{"compound": "Cs3Rb2AuSbAs", "space_group": "R3m, No. 160", "method": "PBEsol+D3", "calculated smallest direct gap [eV]": 1.068}
{"compound": "Pb2HfO4", "space_group": "I4/mmm, No. 139", "system": "at 15 GPa", "method": "DFT (r2SCAN)", "calculated smallest direct gap [eV]": 2.182}
{"compound": "8H-SiC", "space_group": "P63mc", "expt.": "SiC (3C, F-43m): smallest direct gap = 6.0 eV (298 K); SiC (4H, P63mc): hole mass = 1 m_e (density-of-states)", "method": "hybrid DFT (HSE06)", "calculated smallest direct gap [eV]": 3.883, "hole mass (harmonic mean over directions) [m_e]": 0.588}
{"compound": "Bi2Se3", "space_group": "C2/m", "system": "at 3 GPa", "expt.": "Bi2Se3 (layered, ambient-pressure phase, R-3m): band gap = 0.16 eV (optical)", "method": "HSE06+D3", "calculated smallest direct gap [eV]": 0.638}
{"compound": "HfZr2TiO8", "space_group": "I4/mmm, No. 139", "method": "hybrid DFT (HSE06)", "calculated smallest direct gap [eV]": 3.253, "median energy of the optical transitions [eV]": 9.187}
{"compound": "C18H10Cl2O2Se2", "space_group": "P-1", "system": "at 4 GPa", "method": "SCAN+rVV10", "calculated smallest direct gap [eV]": 1.099}
{"compound": "Cs2CdPb", "space_group": "Cmcm", "method": "CAM-B3LYP", "calculated smallest direct gap [eV]": 2.808}
{"compound": "Ta2O5", "space_group": "C2/m", "system": "+2.4% uniaxial strain along [001], other dimensions held", "expt.": "unstrained Ta2O5 (Amm2): band gap = 4.0 eV (powder, diffuse reflectance)", "method": "GW (G₀W₀@HSE06)", "calculated smallest direct gap [eV]": 5.772}
{"compound": "BeCd2Te2Se", "space_group": "Cm", "system": "on the lattice of BeZn2Te2Se", "method": "HSE12", "calculated smallest direct gap [eV]": 2.012}
{"compound": "AuNCO", "space_group": "R-3, No. 148", "method": "HSE06+D3(BJ)", "calculated smallest direct gap [eV]": 3.000}
{"compound": "LaHfNO2", "space_group": "I212121", "system": "at 2.5 GPa", "expt.": "LaHfNO2 (Pnma) at ambient pressure: band gap = 3.35 eV", "method": "HSE06@PBE", "calculated smallest direct gap [eV]": 3.998}
{"compound": "B4NP2As", "space_group": "P3m1", "system": "at 5 GPa", "method": "hybrid DFT (HSE06)", "calculated smallest direct gap [eV]": 0.650}
{"compound": "Al4Se4TeS", "space_group": "Pmm2, No. 25", "system": "-3% biaxial strain in the (100) plane", "method": "evGW@r2SCAN", "calculated smallest direct gap [eV]": 3.832}
{"compound": "Rb2NbO3F", "space_group": "I4mm, No. 107", "method": "vdW-DF2", "calculated smallest direct gap [eV]": 2.421}
{"compound": "C6H2Br2N2O", "space_group": "P212121", "method": "HSE06+D3", "calculated smallest direct gap [eV]": 3.027}
{"compound": "BeCd5Se6", "space_group": "P3m1", "method": "hybrid DFT (HSE06)", "calculated smallest direct gap [eV]": 1.685, "hole mass (harmonic mean over directions) [m_e]": 0.361}
{"compound": "BaSnF6", "space_group": "Fm-3m, No. 225", "system": "+1.6% biaxial strain in the (111) plane", "method": "evGW@r2SCAN", "calculated smallest direct gap [eV]": 11.85}
{"compound": "Ca2Pd2TeSeO12", "space_group": "C2", "method": "TASK", "calculated smallest direct gap [eV]": 2.340}
{"compound": "ZnHgSSe", "space_group": "P3m1, No. 156", "method": "HSEsol", "calculated smallest direct gap [eV]": 1.190}
{"compound": "SrPbSn2O6", "space_group": "I-42m, No. 121", "system": "+3% biaxial strain in the (100) plane", "method": "hybrid DFT (HSE06)", "calculated smallest direct gap [eV]": 3.224, "median energy of the optical transitions [eV]": 8.663, "mean in-plane stress, positive in tension [GPa]": 8.102}
{"compound": "Al5C3N", "space_group": "P6_3mc, No. 186", "method": "r2SCANh", "calculated smallest direct gap [eV]": 2.523}
{"compound": "Pb2SnS3", "space_group": "Immm, No. 71", "system": "started as Imm2", "method": "HISS", "calculated smallest direct gap [eV]": 0.526}
{"compound": "C4H6Te2", "space_group": "Fdd2, No. 43", "method": "HSE06+D3(BJ)", "calculated smallest direct gap [eV]": 3.426, "hole mass (harmonic mean over directions) [m_e]": 2.568}
{"compound": "La2As4O8BrCl", "space_group": "I4/mmm", "method": "DFT (PBEsol)", "calculated smallest direct gap [eV]": 0.980}
{"compound": "cubic perovskite BaSnO3", "system": "at 2 GPa", "expt.": "BaSnO3 (Pm-3m) at ambient pressure: smallest direct gap = 3.5 eV (single crystal, onset of direct absorption, approximate, ellipsometry)", "method": "hybrid DFT (HSE06)", "calculated smallest direct gap [eV]": 3.206}
{"compound": "Li8TeSe3O16", "space_group": "P2, No. 3", "method": "GW (G₀W₀@r2SCAN)", "calculated smallest direct gap [eV]": 5.309, "median energy of the optical transitions [eV]": 12.83}
{"compound": "wolframite InNbO4", "system": "+1.5% uniaxial strain along [010], other dimensions held", "method": "hybrid DFT (HSE06)", "calculated smallest direct gap [eV]": 4.867, "median energy of the optical transitions [eV]": 8.727}
{"compound": "Ca2Ti2S3O3", "space_group": "Fmm2", "method": "DFT (LDA)", "calculated smallest direct gap [eV]": 0.379}
{"compound": "Co4P4Se3S", "space_group": "R3, No. 146", "system": "+2% biaxial strain in the (11-20) plane", "method": "SCAN0", "calculated smallest direct gap [eV]": 3.057}
{"compound": "C4H8N2O2Se", "space_group": "P-1, No. 2", "system": "+1% biaxial strain in the (010) plane, other dimensions held", "method": "DD-r2SCANH", "calculated smallest direct gap [eV]": 5.070}
{"compound": "TeS", "space_group": "P1, No. 1", "method": "DFT (PBEsol)", "calculated smallest direct gap [eV]": 0.676}
{"compound": "BaCrO4", "space_group": "I4_1/a, No. 88", "system": "at 5 GPa", "expt.": "BaCrO4 (Pnma) at ambient pressure: band gap = 2.63 eV", "method": "B1WC", "calculated smallest direct gap [eV]": 4.098}